| crystal | symmetry | case | lab value | method | remark | result |
|---|---|---|---|---|---|---|
| Td-WSe$_2$ | Pmn2$_1$ | - | WSe2 (hexagonal, P63/mmc): density = 9 g/cm³ | PBE+D3(BJ) | - | ρ 9.258 g/cm³; average nearest-neighbour interatomic distance 2.548 Å; cell parameter a 3.288 Å; length of lattice vector b 5.910 Å; cell parameter along the c axis 12.62 Å; average of the 3 shortest interatomic distances from the Se site 2.572 Å |
| PbAl2HfO6 | I-42m | - | - | DFT-r2SCAN | - | ρ 8.645 g/cm³; average nearest-neighbour interatomic distance 1.991 Å; cell parameter a 5.225 Å; cell parameter along the c axis 7.538 Å; average of the 12 shortest interatomic distances from the Pb site 2.668 Å |
| AgFeOS | R3m | - | - | DFT-PBE | - | ρ 6.515 g/cm³; average nearest-neighbour interatomic distance 2.246 Å; cell parameter a 3.056 Å; cell parameter along the c axis 20.02 Å; average of the 15 shortest interatomic distances from the S site 2.860 Å |
| Al$_6$NbTi | P4/mmm | - | - | DFT-PBEsol | - | ρ 4.032 g/cm³; average nearest-neighbour interatomic distance 2.697 Å; cell parameter a 3.814 Å; cell parameter along the c axis 8.572 Å; average of the 12 shortest interatomic distances from the Ti site 2.803 Å |
| HgCdSe$_2$ | P-4m2 | - | - | DFT-PBE | - | ρ 6.474 g/cm³; average nearest-neighbour interatomic distance 2.689 Å; cell parameter a 4.408 Å; cell parameter along the c axis 6.216 Å; average of the 4 shortest interatomic distances from the Se site 2.697 Å |
| TaSi$_3$C$_2$Ge$_2$ | P3m1 | - | - | rVV10 | - | ρ 5.755 g/cm³; average nearest-neighbour interatomic distance 2.159 Å; cell parameter a 3.042 Å; cell parameter along the c axis 15.64 Å; average distance from the Ta site to its first coordination shell 2.124 Å |
| MoNbCN | Pmn2$_1$ | - | - | DFT-PBE | - | ρ 8.477 g/cm³; average nearest-neighbour interatomic distance 2.172 Å |
| SnTe$_2$ | P-3m1 | - | - | PBE+D3(BJ) | - | ρ 6.823 g/cm³; average nearest-neighbour interatomic distance 3.039 Å; cell parameter a 4.306 Å; cell parameter along the c axis 5.668 Å; average of the 6 shortest interatomic distances from the Sn site 3.039 Å |
| WK$_2$Cl$_6$ | Fm-3m | - | a = 9.88 Å (K2PtCl6 type) | DFT-PBEsol | - | ρ 3.480 g/cm³; average nearest-neighbour interatomic distance 2.593 Å; cell parameter a 9.677 Å; average of the 12 shortest interatomic distances from the K site 3.422 Å |
| Ni$_3$Pd$_3$FeCo | P-4m2 | - | - | DFT-PBEsol | - | ρ 10.35 g/cm³; average nearest-neighbour interatomic distance 2.552 Å; cell parameter a 3.643 Å; cell parameter along the c axis 7.376 Å; average of the 12 shortest interatomic distances from the Co site 2.620 Å |
| zinc-blende AlAs | - | +0.75% biaxial strain in the (001) plane | unstrained AlAs (zincblende, F-43m): density = 3.7 g/cm³ (298 K) | DFT-PBE | - | ρ 3.566 g/cm³; average nearest-neighbour interatomic distance 2.489 Å; shortest As–neighbor distance in the first coordination shell 2.489 Å; distance from As to its farthest first-shell neighbor 2.489 Å; (001) out-of-plane strain -0.713 % |
| LiSb$_3$Se$_8$ | P2$_1$/c | at 3 GPa | - | DFT-PBEsol | - | ρ 5.959 g/cm³; average nearest-neighbour interatomic distance 2.525 Å; average of the 3 shortest interatomic distances from the Se site 2.716 Å |
| TaNb2P3 | P-3m1 | - | - | DFT-PBEsol | - | ρ 8.049 g/cm³; average nearest-neighbour interatomic distance 2.507 Å; cell parameter a 3.556 Å; cell parameter along the c axis 8.661 Å; average of the 6 shortest interatomic distances from the P site 2.510 Å |
| SnAu$_2$MgS$_4$ | I-4 | - | - | DFT-PBEsol | - | ρ 6.021 g/cm³; average nearest-neighbour interatomic distance 2.451 Å; cell parameter a 5.663 Å; cell parameter along the c axis 11.44 Å; average of the 4 shortest interatomic distances from the Au site 2.472 Å |
| Al$_4$RhNi$_2$Co | Fmm2 | - | - | DFT-PBEsol | - | ρ 6.674 g/cm³; average nearest-neighbour interatomic distance 2.473 Å; cell parameter a 5.715 Å; length of lattice vector b 11.67 Å; cell parameter along the c axis 11.55 Å |
| Fe$_2$BiLaO$_6$ | R3 | - | - | DFT-PBEsol | - | ρ 8.156 g/cm³; average nearest-neighbour interatomic distance 2.015 Å; cell parameter a 5.473 Å; cell parameter along the c axis 13.08 Å; average of the 6 shortest interatomic distances from the La site 2.557 Å |
| Ta$_7$HfN$_8$ | Cmmm | - | - | DFT-r2SCAN | - | ρ 14.96 g/cm³; average nearest-neighbour interatomic distance 2.183 Å; cell parameter a 6.249 Å; length of lattice vector b 17.79 Å; cell parameter along the c axis 3.109 Å; average of the 6 shortest interatomic distances from the Ta site 2.217 Å |
| HfO2 | Pbcn | - | HfO2 (phase not stated): density = 10 g/cm³ | DFT-r2SCAN | - | ρ 9.626 g/cm³; average nearest-neighbour interatomic distance 2.030 Å; cell parameter a 4.877 Å; length of lattice vector b 5.720 Å; cell parameter along the c axis 5.207 Å; shortest interatomic distance involving Hf 2.030 Å |
| Ga$_3$InS$_4$ | P3m1 | - | - | r²SCAN+D3(BJ) | - | ρ 4.157 g/cm³; average nearest-neighbour interatomic distance 2.378 Å; cell parameter a 3.643 Å; cell parameter along the c axis 31.43 Å; average of the 3 shortest interatomic distances from the S site 2.378 Å |
| Ta$_2$CaO$_6$ | P4$_2$/mnm | - | - | DFT-PBEsol | - | ρ 7.320 g/cm³; average nearest-neighbour interatomic distance 2.018 Å; cell parameter a 4.864 Å; cell parameter along the c axis 9.549 Å; average of the 6 shortest interatomic distances from the Ca site 2.303 Å |
| GeHf$_2$O$_6$ | C2 | - | - | DFT-PBE | - | ρ 4.565 g/cm³; average nearest-neighbour interatomic distance 1.843 Å; cell parameter a 9.894 Å; length of lattice vector b 6.039 Å; cell parameter along the c axis 6.404 Å; lattice parameter β (conventional cell) 92.14 deg |
| NbAs | I4$_1$md | - | density = 7.93 g/cm³ (tetragonal), a = 3.45, c = 11.671 Å (single crystal, 295 K, single-crystal X-ray diffraction) | DFT-r2SCAN | - | ρ 7.923 g/cm³; average nearest-neighbour interatomic distance 2.625 Å; cell parameter a 3.456 Å; cell parameter along the c axis 11.78 Å; average of the 6 shortest interatomic distances from the As site 2.627 Å |
| CoPdMn | P-3m1 | - | - | DFT-PBEsol | not the ground state | ρ 9.785 g/cm³; average nearest-neighbour interatomic distance 2.506 Å; cell parameter a 2.654 Å; cell parameter along the c axis 12.25 Å; average of the 12 shortest interatomic distances from the Mn site 2.580 Å |
| Li$_2$H$_2$SbCl | Pm | at 2.5 GPa | - | DFT-PBE | - | ρ 3.069 g/cm³; average nearest-neighbour interatomic distance 1.990 Å; shortest Sb–neighbor distance in the first coordination shell 1.734 Å; distance from Sb to its farthest first-shell neighbor 1.734 Å; relative volume change -18.13 % |
| Hf$_3$Sr$_2$BaO$_9$ | P4/mmm | - | - | DFT-r2SCAN | - | ρ 7.824 g/cm³; average nearest-neighbour interatomic distance 2.225 Å; cell parameter a 4.125 Å; cell parameter along the c axis 12.38 Å; average of the 6 shortest interatomic distances from the Hf site 2.062 Å |
| GeO$_2$ | P6$_3$/mmc | - | GeO2 (phase not stated): density = 4.28 g/cm³ | DFT-PBEsol | - | ρ 2.780 g/cm³; average nearest-neighbour interatomic distance 1.718 Å; cell parameter a 5.613 Å; cell parameter along the c axis 9.163 Å; average of the 4 shortest interatomic distances from the Ge site 1.718 Å |
| BiHgO$_2$ | P2$_1$/m | - | - | PBE+D3(BJ) | - | ρ 10.14 g/cm³; length of lattice vector b 3.490 Å; lattice parameter β (conventional cell) 108.0 deg; shortest interatomic distance involving Bi 2.136 Å |
| V$_2$CO | P-6m2 | - | - | DFT-PBE | - | ρ 5.989 g/cm³; average nearest-neighbour interatomic distance 2.083 Å; cell parameter a 2.764 Å; cell parameter along the c axis 5.442 Å; average of the 6 shortest interatomic distances from the V site 2.098 Å |
| Nb4Se3Te5 | P3m1 | - | - | rev-vdW-DF2 | - | ρ 6.879 g/cm³; average nearest-neighbour interatomic distance 2.706 Å; cell parameter a 3.581 Å; cell parameter along the c axis 27.10 Å; average of the 6 shortest interatomic distances from the Nb site 2.733 Å |
| BiCaLi | F-43m | - | - | DFT (LDA) | - | ρ 4.844 g/cm³; average nearest-neighbour interatomic distance 3.055 Å; cell parameter a 7.054 Å; average of the 4 shortest interatomic distances from the Ca site 3.055 Å |
| Al$_2$Ba | Fd-3m | - | a = 8.702 Å | DFT-PBEsol | - | ρ 4.297 g/cm³; average nearest-neighbour interatomic distance 3.138 Å; cell parameter a 8.394 Å; average of the 6 shortest interatomic distances from the Al site 2.968 Å |
| HfTiV2Si4 | Pm | - | - | DFT-r2SCAN | - | ρ 6.313 g/cm³; average nearest-neighbour interatomic distance 2.461 Å; cell parameter a 4.955 Å; length of lattice vector b 3.656 Å; cell parameter along the c axis 6.398 Å; lattice parameter β (conventional cell) 90.53 deg |